First-principles data

PBE gives Zn2BeO3 (space group Cc) a mean atomic volume of 10.2 Å^3/atom.

r2SCAN+rVV10 predicts that rhombohedral Bi2Se3 (space group R-3m) has a ρ_calc of 7.48 g/cm3, an E_hull (compound itself excluded from the hull) of -72 meV atom⁻¹ and a cohesive energy (E_coh) of 3.08 eV per atom. In experiments on Bi2Se3 (R-3m), the density is 7.51 g/cm³ (tetradymite) and the cohesive energy is 2.62 eV per atom (heats of formation).

PBE predicts that CeB2C (space group R-3m) has a ρ_calc of 6.08 g/cm3, an E_hull (compound itself excluded from the hull) of -35 meV atom⁻¹, a cohesive energy (E_coh) of 6.71 eV per atom and a D(EF) of 0.50 per eV per atom.

r2SCAN gives ScPt2Ga (space group Cmcm) a net magnetization of 0.00 μB/atom.

r2SCAN predicts that Rb2GeF6 (space group P-3m1) has a ρ_calc of 4.23 g/cm3 and a cohesive energy (E_coh) of 4.19 eV per atom.

r2SCAN+U gives Rb2FeO4 (space group Pnma) a net magnetization of 0.00 μB/atom.

r2SCAN+rVV10 predicts that calcite-type VBO3 (space group R-3c) has a largest local moment of 1.59 μB, a Js of 0.53 T and a magnetic energy difference ΔE = E_other − EFM (lowest-energy other order) of 11 meV per magnetic atom. Experiment gives it a saturation moment per atom of 0.362 μB (single crystal, static magnetisation).

r2SCAN predicts that KB5O6(OH)4 (space group Aea2) has an electronic part of the relative permittivity at the r²SCAN level of 1.94.

r2SCAN predicts that Li2UPt2 (space group I4/mmm) has a ΔEf of -0.62 eV per atom.

HSEsol predicts that AgBr (space group F-43m) has a theoretical Eg^dir of 2.23 eV and a ρ_calc of 5.30 g/cm3. Experiment gives AgBr (bromyrite, Fm-3m) a density of 6.473 g/cm³ (298 K). Experiment gives AgBr (phase not stated) a smallest direct gap of 4.44 eV (4.2 K, exciton peak plus binding energy, optical absorption).

r2SCAN+U gives MnF3 (space group P21/c) a ρ_calc of 3.66 g/cm3 and an E_hull (compound itself excluded from the hull) of -91 meV atom⁻¹. Measurements on MnF3 (triclinic, distorted rhombohedral, P-1) find a density of 3.66 g/cm³ (powder, X-ray diffraction).

HSEsol predicts that BaGeTeO6 (space group P312) has a mean atomic volume of 14.3 Å^3/atom.

r2SCAN+U predicts that fresnoite-type Cs2V3O8 has a theoretical bandgap of 1.77 eV.

r2SCAN predicts that Mn3TiTe4 (space group P-3m1) has a ΔEf of -0.60 eV per atom.

PBE predicts that Gd4P2Se3 (space group Immm) has a ρ_calc of 6.30 g/cm3, an E_hull (compound itself excluded from the hull) of 21 meV atom⁻¹ and a cohesive energy (E_coh) of 5.04 eV per atom.

r2SCAN gives GdWNiB6 (space group Imm2) a net magnetization of 0.00 μB/atom.

r2SCAN predicts that YHfCu2Al (space group P4_2/mnm) (spin-unpolarized) has a ρ_calc of 7.73 g/cm3, a cohesive energy (E_coh) of 4.67 eV per atom and a D(EF) of 0.35 per eV per atom.

HSE06 gives monoclinic InSe a theoretical Eg^dir of 1.68 eV. In experiments on InSe (rhombohedral, R3m), the smallest direct gap is 1.35 eV.

r2SCAN gives ZrTa3O6 (space group R-3) a mean atomic volume of 14.0 Å^3/atom.

r2SCAN+rVV10 predicts that CsInBr3 (space group I4/m) has a net magnetization of 0.00 μB/atom.

r2SCAN predicts that RbCuMnF6 (space group P-1) (remark: the magnetic order is undecided) has a net magnetization of 0.00 μB/atom.

RPBE predicts that TiMoB2 (001) (space group Amm2) has an Ead of O using RPBE of -1.87 eV.

r2SCAN+rVV10 gives MgMoO3(SeO3) (space group P21) a mean atomic volume of 12.3 Å^3/atom.

PBE gives YIr2B2 (space group Fddd) a ΔEf of -0.74 eV per atom.